r2SCAN+rVV10, harmonic run on AgInSeS in Cc finished: minimum optical phonon frequency at q = 0 (r2SCAN, imaginary given as negative) = 22 1/cm, r2SCAN maximum zone-center phonon frequency without the nonanalytic correction = 319 1/cm, min. cell-doubling phonon freq. (r2SCAN, imaginary as negative) = 24 1/cm, r2SCAN most negative phonon frequency (0 if no imaginary modes) = 0 1/cm, upper limit of the r2SCAN phonon spectrum = 336 1/cm, mean vibrational frequency from the r²SCAN functional = 148 1/cm
r2SCAN, harmonic run on NiGe in P4/nmm finished: minimum optical phonon frequency at q = 0 (r2SCAN, imaginary given as negative) = 126 1/cm, r2SCAN maximum zone-center phonon frequency without the nonanalytic correction = 287 1/cm, min. cell-doubling phonon freq. (r2SCAN, imaginary as negative) = 67 1/cm, r2SCAN most negative phonon frequency (0 if no imaginary modes) = 0 1/cm, upper limit of the r2SCAN phonon spectrum = 289 1/cm, mean vibrational frequency from the r²SCAN functional = 170 1/cm
r2SCAN, harmonic run on RuO₃ in P6₃22 finished: minimum optical phonon frequency at q = 0 (r2SCAN, imaginary given as negative) = 194 1/cm, r2SCAN maximum zone-center phonon frequency without the nonanalytic correction = 798 1/cm, min. cell-doubling phonon freq. (r2SCAN, imaginary as negative) = 92 1/cm, upper limit of the r2SCAN phonon spectrum = 798 1/cm, mean vibrational frequency from the r²SCAN functional = 408 1/cm, band-edge frequency ratio f_upper/f_lower of the first phononic bandgap calculated with r2SCAN (1 if no gap exists) = 1.08
r2SCAN, harmonic run on Hf₂TaC₂ in C2/c finished: minimum optical phonon frequency at q = 0 (r2SCAN, imaginary given as negative) = 93 1/cm, r2SCAN maximum zone-center phonon frequency without the nonanalytic correction = 667 1/cm, min. cell-doubling phonon freq. (r2SCAN, imaginary as negative) = 52 1/cm, r2SCAN most negative phonon frequency (0 if no imaginary modes) = 0 1/cm, upper limit of the r2SCAN phonon spectrum = 667 1/cm, mean vibrational frequency from the r²SCAN functional = 324 1/cm
harmonic phonons (r2SCAN, with PBEsol+U's Born charges) run on FeGaTeO₆ in P-31c finished: minimum optical phonon frequency at q = 0 (r2SCAN, imaginary given as negative) = 116 1/cm, r2SCAN maximum zone-center phonon frequency without the nonanalytic correction = 728 1/cm, min. cell-doubling phonon freq. (r2SCAN, imaginary as negative) = 74 1/cm, r2SCAN most negative phonon frequency (0 if no imaginary modes) = 0 1/cm, upper limit of the r2SCAN phonon spectrum = 730 1/cm, mean vibrational frequency from the r²SCAN functional = 395 1/cm
r2SCAN, harmonic run on Hf₄BN₃ in Pm-3m finished: minimum optical phonon frequency at q = 0 (r2SCAN, imaginary given as negative) = 148 1/cm, r2SCAN maximum zone-center phonon frequency without the nonanalytic correction = 621 1/cm, min. cell-doubling phonon freq. (r2SCAN, imaginary as negative) = 80 1/cm, r2SCAN most negative phonon frequency (0 if no imaginary modes) = 0 1/cm, upper limit of the r2SCAN phonon spectrum = 697 1/cm, mean vibrational frequency from the r²SCAN functional = 334 1/cm
r2SCAN, harmonic run on β-Si₃N₄ in P6₃/m finished: minimum optical phonon frequency at q = 0 (r2SCAN, imaginary given as negative) = 185 1/cm, r2SCAN maximum zone-center phonon frequency without the nonanalytic correction = 1069 1/cm, min. cell-doubling phonon freq. (r2SCAN, imaginary as negative) = 101 1/cm, r2SCAN most negative phonon frequency (0 if no imaginary modes) = 0 1/cm, upper limit of the r2SCAN phonon spectrum = 1145 1/cm, mean vibrational frequency from the r²SCAN functional = 625 1/cm; vs experiment: highest zone-centre phonon 1045 cm⁻¹ (beta, ceramic, 300 K, micro-Raman)
r2SCAN, harmonic run on BaNb₂O₆ in Pbam finished: minimum optical phonon frequency at q = 0 (r2SCAN, imaginary given as negative) = 22 1/cm, r2SCAN maximum zone-center phonon frequency without the nonanalytic correction = 837 1/cm, min. cell-doubling phonon freq. (r2SCAN, imaginary as negative) = 22 1/cm, r2SCAN most negative phonon frequency (0 if no imaginary modes) = 0 1/cm, upper limit of the r2SCAN phonon spectrum = 879 1/cm, mean vibrational frequency from the r²SCAN functional = 343 1/cm
r2SCAN, harmonic run on Gd₃Co₂Ge₇ in Cmmm finished: minimum optical phonon frequency at q = 0 (r2SCAN, imaginary given as negative) = 43 1/cm, r2SCAN maximum zone-center phonon frequency without the nonanalytic correction = 302 1/cm, min. cell-doubling phonon freq. (r2SCAN, imaginary as negative) = -78 1/cm, r2SCAN most negative phonon frequency (0 if no imaginary modes) = -78 1/cm, upper limit of the r2SCAN phonon spectrum = 307 1/cm
r2SCAN, harmonic run on Hf₄BN₂ in Cmcm finished: minimum optical phonon frequency at q = 0 (r2SCAN, imaginary given as negative) = 37 1/cm, r2SCAN maximum zone-center phonon frequency without the nonanalytic correction = 543 1/cm, min. cell-doubling phonon freq. (r2SCAN, imaginary as negative) = 35 1/cm, r2SCAN most negative phonon frequency (0 if no imaginary modes) = 0 1/cm, upper limit of the r2SCAN phonon spectrum = 615 1/cm, mean vibrational frequency from the r²SCAN functional = 289 1/cm
r2SCAN, harmonic run on NdZrIr in Pnma finished: minimum optical phonon frequency at q = 0 (r2SCAN, imaginary given as negative) = 52 1/cm, r2SCAN maximum zone-center phonon frequency without the nonanalytic correction = 206 1/cm, min. cell-doubling phonon freq. (r2SCAN, imaginary as negative) = 26 1/cm, r2SCAN most negative phonon frequency (0 if no imaginary modes) = 0 1/cm, upper limit of the r2SCAN phonon spectrum = 213 1/cm, mean vibrational frequency from the r²SCAN functional = 118 1/cm
r2SCAN, harmonic run on 6H-perovskite Ba₃ZnSb₂O₉ finished: minimum optical phonon frequency at q = 0 (r2SCAN, imaginary given as negative) = 40 1/cm, r2SCAN maximum zone-center phonon frequency without the nonanalytic correction = 754 1/cm, min. cell-doubling phonon freq. (r2SCAN, imaginary as negative) = 27 1/cm, r2SCAN most negative phonon frequency (0 if no imaginary modes) = 0 1/cm, upper limit of the r2SCAN phonon spectrum = 754 1/cm, mean vibrational frequency from the r²SCAN functional = 296 1/cm